- TcCrLiO$_{4}$ [P2$_{1}$, monoclinic]: r2SCAN+U mean atomic volume 10.2 Å3/atom
- FeCo$_{2}$Ba$_{3}$O$_{8}$ [P3m1, trigonal]: r2SCAN+U mean atomic volume 14.9 Å3/atom
- ZnMg$_{4}$O$_{5}$ [I4/m, tetragonal]: r2SCAN mean atomic volume 9.4 Å3/atom
- ScTaCrB6 [Pmma]: PBE mean atomic volume 9.1 Å3/atom
- Zn$_{4}$Pt$_{2}$LiNa [P4/mmm, tetragonal]: r2SCAN mean atomic volume 14.5 Å3/atom
- PbLiSbTe$_{3}$ [Cm, monoclinic]: r2SCAN mean atomic volume 31.3 Å3/atom
- Co3InSnS2 [R-3m]: PBE mean atomic volume 15.8 Å3/atom
- ZrPSe [P4/nmm, tetragonal]: r2SCAN mean atomic volume 20.4 Å3/atom
- CdCu$_{2}$La$_{2}$ [P4/mbm, tetragonal]: PBE mean atomic volume 24.5 Å3/atom
- ZrRaSe$_{3}$ [Pm$\bar{3}$m, cubic]: r2SCAN+rVV10 mean atomic volume 29.1 Å3/atom
- Cs2EuSiTe4 [I-42m]: PBE mean atomic volume 42.7 Å3/atom
- CrCsBr$_{2}$Cl [Pbcn, orthorhombic]: r2SCAN+rVV10 mean atomic volume 30.3 Å3/atom
- FeLi$_{2}$Si [F$\bar{4}$3m, cubic]: r2SCAN mean atomic volume 12.6 Å3/atom
- Ni$_{6}$GeBi$_{3}$S$_{4}$ [Cm, monoclinic]: r2SCAN+rVV10 mean atomic volume 17.3 Å3/atom
- RhBiPo [P213]: r2SCAN+rVV10 mean atomic volume 24.6 Å3/atom
- boron nitride (BN) [P6$_{3}$/mmc, hexagonal]: r2SCAN mean atomic volume 9.3 Å3/atom; vs observed: volume 9.04 Å³/atom (diffraction)